Simulation summary

Al7Ti2 (Fmmm) by DFT-PBEsol (remark: without LO-TO splitting) -> highest Γ-point phonon frequency 523 cm^-1
TiSr4GeO8 (Cmmm) by rigid-ion Morse (force field) (remark: without LO-TO splitting) -> highest Γ-point phonon frequency 853 cm^-1
Ir3Te2 (R32) by PET-OMat-S (machine-learned potential) (remark: without LO-TO splitting) -> highest Γ-point phonon frequency 189 cm^-1
In3Ga5C6 (Pm) by PET-MAD-S 1.6 (machine-learned potential) (remark: without LO-TO splitting) -> highest Γ-point phonon frequency 725 cm^-1
Hg4PbS2Se3 (Imm2) by PET-MAD-S 1.6 (machine-learned potential) (remark: without LO-TO splitting) -> highest Γ-point phonon frequency 237 cm^-1
C6H5N3OS (P21) by PET-MAD-S 1.6+D3(BJ) (machine-learned potential) (remark: without LO-TO splitting) -> highest Γ-point phonon frequency 3197 cm^-1
Zn7W (I4/mmm) by PET-OMat-S (machine-learned potential) (remark: without LO-TO splitting) -> highest Γ-point phonon frequency 196 cm^-1
PtTa (Pmma) by DFT-PBEsol (remark: without LO-TO splitting) -> highest Γ-point phonon frequency 181 cm^-1
Pd6Si (P4/mmm) by PET-OMat-S (machine-learned potential) (remark: without LO-TO splitting) -> highest Γ-point phonon frequency 348 cm^-1
Ga3Co6Fe (P21/m) by DFT-PBEsol (remark: without LO-TO splitting) -> highest Γ-point phonon frequency 296 cm^-1
C4H12Cl2CoN20 (P4nc) by DFT-r2SCAN (remark: without LO-TO splitting) -> highest Γ-point phonon frequency 3583 cm^-1
Au3InO6 (P-1) by MACE-MPA-0+D3(BJ) (machine-learned potential) (remark: without LO-TO splitting) -> highest Γ-point phonon frequency 647 cm^-1
Ti4RhCu (Cmmm) by PET-MAD-S 1.6 (machine-learned potential) (remark: without LO-TO splitting) -> highest Γ-point phonon frequency 318 cm^-1
Ni12PdFe3 (P4/mmm) by PET-OMat-S (machine-learned potential) (remark: without LO-TO splitting) -> highest Γ-point phonon frequency 279 cm^-1
SnLiNaF6 (P312) by PET-OMat-S (machine-learned potential) (remark: without LO-TO splitting) -> highest Γ-point phonon frequency 530 cm^-1
Cu2AgAsSe4 (I-42m) by DFT-PBEsol (remark: without LO-TO splitting) -> highest Γ-point phonon frequency 233 cm^-1
NaCs3S2 (P-4m2) by PET-OMat-S (machine-learned potential) (remark: without LO-TO splitting) -> highest Γ-point phonon frequency 168 cm^-1
cubic magnesium germanide by DFT (LDA) (remark: without LO-TO splitting) -> highest Γ-point phonon frequency 258 cm^-1
gallium antimonide, (001) biaxial strain, ε_∥ = -2.4%, ε_⊥ = 0 by DFT (LDA) (remark: without LO-TO splitting) -> highest Γ-point phonon frequency 247 cm^-1; vs experiment: GaSb (F-43m): highest zone-centre phonon = 226 cm⁻¹ (by Raman scattering, on a bulk sample)
Mg3GeZn3O7 (R3m) by SevenNet-0 (machine-learned potential) (remark: without LO-TO splitting) -> highest Γ-point phonon frequency 582 cm^-1
Mo3TiN4 (P2/m) by PET-MAD-S 1.6 (machine-learned potential) (remark: without LO-TO splitting) -> highest Γ-point phonon frequency 538 cm^-1
CdPt8 (I4/mmm) by PET-MAD-S 1.6 (machine-learned potential) (remark: without LO-TO splitting) -> highest Γ-point phonon frequency 179 cm^-1
AlInO3 (R3c) by DFT-r2SCAN (remark: without LO-TO splitting) -> highest Γ-point phonon frequency 698 cm^-1
Co3Ge2Se2 (R-3m) by MACE-MPA-0 (machine-learned potential) (remark: without LO-TO splitting) -> highest Γ-point phonon frequency 311 cm^-1
Ni3Cr (Pmmm) by DFT-PBEsol (remark: without LO-TO splitting) -> highest Γ-point phonon frequency 294 cm^-1
nickeline (nickel arsenide), (0001) biaxial strain, ε_∥ = +2.25%, ε_⊥ = 0 by DFT (LDA) (remark: without LO-TO splitting) -> highest Γ-point phonon frequency 290 cm^-1
Na2CsPSe4 (I-42m) by DFT-r2SCAN (remark: without LO-TO splitting) -> highest Γ-point phonon frequency 423 cm^-1
Cd4Hg6TeS3Se6 (Pm) by MACE-MPA-0 (machine-learned potential) (remark: without LO-TO splitting) -> highest Γ-point phonon frequency 243 cm^-1
AlInAs2 (P3m1), (11-20) biaxial strain, ε_∥ = -3%, ε_⊥ = 0 by DFT-PBEsol (remark: without LO-TO splitting) -> highest Γ-point phonon frequency 369 cm^-1
SnTiSe2Te2 (P2/m) by r2SCAN+D3(BJ) (remark: without LO-TO splitting) -> highest Γ-point phonon frequency 261 cm^-1
half-Heusler BiNiY, (001) biaxial strain, ε = +1% by PET-OMat-S+D3(BJ) (machine-learned potential) (remark: without LO-TO splitting) -> highest Γ-point phonon frequency 185 cm^-1
InCo3Fe2 (C2/m) by PET-OMat-S (machine-learned potential) (remark: without LO-TO splitting) -> highest Γ-point phonon frequency 291 cm^-1